CdI2-type S2Si; r²SCAN+D4; volume: 18.3 Å³ per atom [expt.: S2Si (I-42d): volume = 21.34 Å³/atom (diffraction)]
CaGeIn2O6 (R-3), R-3 order with 40% unlike pairs; DFT (r2SCAN); volume: 13.3 Å³ per atom
CrSi (Pm-3m); DFT (PBEsol); volume: 11.5 Å³ per atom [expt.: CrSi (P213): volume = 12.33 Å³/atom (diffraction)]
AlGaLaPbZn (P4mm); DFT (PBEsol); volume: 22.3 Å³ per atom
AsBi2Ru6SbTi4 (Cm); DFT (r2SCAN); volume: 16.9 Å³ per atom
C20H24N4O10 (P-1), at 1.5 GPa; HSE06+D3; volume: 8.5 Å³ per atom [expt.: C20H24N4O10 (P-1) at ambient pressure: volume = 9.40 Å³/atom (90 K, diffraction)]
AgAl5BaNi (C2/m), +0.75% uniaxial strain along [010]; DFT (PBEsol); volume: 19.2 Å³ per atom
F6NNaRb2 (Fm-3m); r²SCAN+rVV10; volume: 13.6 Å³ per atom
Zr3O (R-3c); PET-OMat-S (machine-learned potential); volume: 18.0 Å³ per atom [expt.: volume = 17.83 Å³/atom (diffraction)]
AgAuIn4Yb2 (Amm2), +1.5% uniaxial strain along [010]; DFT (r2SCAN); volume: 23.5 Å³ per atom
ordered Hg0.6Zn0.4S (R3m), -1% biaxial strain in the (11-20) plane; MACE-MPA-0+D3(BJ) (machine-learned potential); volume: 23.1 Å³ per atom
As6FePt (C2/m); DFT (r2SCAN); volume: 18.5 Å³ per atom
As4Ni2Pd2TiZr2 (Pm), +3% biaxial strain in the (001) plane; PET-OMat-S+D3(BJ) (machine-learned potential); volume: 16.8 Å³ per atom
Hg2PoTe (P4/mmm); DFT (PBEsol); volume: 28.2 Å³ per atom
BaCaPb (P4/nmm); DFT (PBEsol); volume: 38.2 Å³ per atom
CrMoPt6 (P-6m2); r²SCAN-L; volume: 15.4 Å³ per atom
Sr2Ca2As2Se (I4/mmm), at 1 GPa; PET-OMAD-S (machine-learned potential); volume: 30.6 Å³ per atom
Al4Co10NiPt (Imm2), -3% uniaxial strain along [100]; DFT (PBEsol); volume: 11.2 Å³ per atom
C10H6N4O4 (Fmmm), at 1.5 GPa; HSE06+D3(BJ); volume: 9.0 Å³ per atom [expt.: C10H6N4O4 (Fmmm) at ambient pressure: volume = 9.86 Å³/atom (293 K, diffraction)]
AgAlCuPt (Pmmm), +0.8% biaxial strain in the (001) plane; PET-MAD-S 1.6 (machine-learned potential); volume: 14.5 Å³ per atom
M-type LuO4Ta (C2/c); DFT (r2SCAN); volume: 11.9 Å³ per atom [expt.: LuO4Ta (P2/c): volume = 11.92 Å³/atom (diffraction)]
V3GaC (Cmcm), at 6 GPa; DFT (r2SCAN); volume: 11.7 Å³ per atom
ordered Mg0.5Cd0.5S (P-4m2); PBEsol+D3(BJ); volume: 23.4 Å³ per atom
K2ZnH4 (I4/mmm); LAK; volume: 14.4 Å³ per atom
AgPt (R-3m), -0.5% biaxial strain in the (0001) plane; DFT (r2SCAN); volume: 16.0 Å³ per atom
GaNbPt (P-62m); PET-OMAD-S (machine-learned potential); volume: 15.6 Å³ per atom
UCo2P2 (P4/nmm); DFT-LDA; volume: 13.1 Å³ per atom
Cd3PbTe4 (Pm-3m); DFT-LDA; volume: 28.1 Å³ per atom
BaCaCoMnO5 (I4/mmm), +2% uniaxial strain along [001]; DFT (PBEsol) (remark: doubtful); volume: 11.9 Å³ per atom
WAl3 (I4/mmm); DFT (PBEsol); volume: 14.9 Å³ per atom
AlAs2B4Sb3 (R3m), +2.25% uniaxial strain along [11-20]; DFT (PBEsol); volume: 18.0 Å³ per atom
B27 SiTi; rMS-RPBEl; volume: 14.9 Å³ per atom